Computed values

When a neutral vacancy on the O sublattice (V_O) (site 4 of 4) in Ta2YLaO8 in C2 (relative to the pure elements, supercell of 24 atoms) is calculated with LAK (remark: doubtful: it includes the strain energy of another functional's geometry), the defect formation energy is 6.62 eV.
When a sheet of BiSbTe3 in R3m (1-layer-thick film) is calculated with HSE06@PBE, the computed bandgap is 1.22 eV.
When ordered W0.5Mo0.5Se2 in Pmma is calculated with PBE+D3(BJ), the cell volume per atom is 19.8 A^3/atom.
When the (11-20) facet of molybdenum phosphide (MoP) in P-6m2 (8.0 Å slab) is calculated with DFT (PBEsol), the vacuum work function is 4.55 eV.
When the (11-20) surface of In2CO in R3m (5.5 Å film) is calculated with WC (remark: doubtful: it includes the strain energy of another functional's geometry), the surface energy per unit area is 1.12 J/m^2.
We ran DFT-LDA on an I atom occupying a S lattice site (I_S) (next to 1 Pt and 2 Zr) in a sheet of PtZrS2Se2 (8.33% I-doped) (remark: doubtful) and found that its electron affinity is 5.57 eV.
When a Si atom occupying a Ge lattice site (Si_Ge) (next to 3 Ge and 1 Sn) in SnGe2C in R3m (on 1 of 14 sublattice sites) is calculated with r2SCAN meta-GGA (remark: doubtful: it includes the strain energy of another functional's geometry), the substitution energy is 0.01 eV.
When a neutral interstitial H atom (H_i) in FeRuCl6 in P-31m (24-site supercell) is calculated with rev-vdW-DF2, the displacement d_max of the most displaced host atom is 0.335 angstrom.
We ran DFT (PBE) on the (11-20) facet of aluminum oxide (Al2O3) in R-3 (9.7 Å slab) and found that its surface energy per unit area is 1.63 J/m^2. In the lab, Al2O3 (phase not stated) shows a mean surface energy of 0.905 J/m² (polycrystal).
When Hg2ZnS2Se in P1 is calculated with PET-OMAD-S (machine-learned potential), the heat of formation is -0.37 eV atom⁻¹.
We ran rVV10 on an I atom occupying a S lattice site (I_S) (site 4 of 9) in ordered Hf0.6Zr0.4S1.8Se0.2 in Cm (on 1 of 18 sublattice sites) and found that its substitution energy is 0.86 eV.
We ran DFT (PBEsol) on ordered Al2Zr0.5Ti0.5O5 in Amm2 and found that its εs is 18.5.
We ran DFT-LDA on TlGaGe2Te2 in R3m and found that its elastic constant C44 is 14.00 GPa and its VRH Poisson's ratio is 0.246.
We ran r2SCAN+D3(BJ) on a sheet of Sb2SeTe2 in R3m (2 layers) (remark: doubtful) and found that its electron affinity is 3.98 eV.
We ran DFT (PBEsol) on the (110) facet of indium(III) antimonide-I (18.4 Å slab) and found that its average nearest-neighbor distance ⟨dNN⟩ is 2.816 angstrom, its separation of the film's two opposite outermost atomic planes is 16.73 angstrom and its minimum nearest-neighbour distance is 2.799 angstrom.
When a neutral vacancy on the Au sublattice (V_Au) in AuPt in R-3m (Au-rich environment, 32 atoms per supercell) is calculated with DFT (PBEsol), the defect formation energy is 0.83 eV.
When Al4ScYN6 in Cm is calculated with DFT (PBE), the cell volume per atom is 10.2 A^3/atom.
When SnAgSc in P-62m is calculated with DFT (PBEsol), the heat of formation is -0.53 eV atom⁻¹.
When Cl substituting for Se (next to 3 Hf) in HfSnSe4 in P-3m1 (1 in 16) is calculated with WC (remark: doubtful), the net magnetic moment of the simulation cell (spin only) is 0.333 Bohr magnetons and the largest local magnetic moment (spin contribution) is 0.070 Bohr magnetons.
When the (001) facet of MoW2Si6 in C222 (6.6 Å slab) is calculated with MS2 (remark: doubtful: it includes the strain energy of another functional's geometry), the surface energy per unit area is 2.35 J/m^2.
We ran DFT (PBEsol) on the (11-20) surface of In2GaTe2Se in P3m1 (8.4 Å film) and found that its vacuum work function is 4.54 eV.
When the (11-20) facet of ordered Cd0.5Zn0.5S0.5Se0.5 in P3m1 (4.1 Å slab) is calculated with PW91, the computed bandgap is 2.65 eV. Experimentally, Cd0.5Zn0.5S0.5Se0.5 (wurtzite, P63mc) has a band gap of 2.45 eV (film, 300 K, optical transmission).
We ran revPBE+D3(BJ) on ordered In0.625Ga0.125Al0.25P in Fmm2 and found that its electron effective mass is 0.13 m₀.
We ran DFT-LDA on the (100) surface of CaMnSi in P4/nmm (3.9 Å film) and found that its vacuum work function is 3.03 eV.